First-principles data

Cs2HfW3O12 (R-3m); r2SCAN; theoretical Eg: 3.01 eV [experiment: CsHf0.5W1.5O6 (alloy, Fd-3m): band gap = 3.5 eV (diffuse reflectance)]
barium aluminum antimonide Ba7Al4Sb9 (#59); HSE06; theoretical Eg: 0.00 eV
In2Ag2Te3Se (#5); HSE06; theoretical Eg: 0.95 eV
GeIr2O6 (#12); HSE06; theoretical Eg: 1.56 eV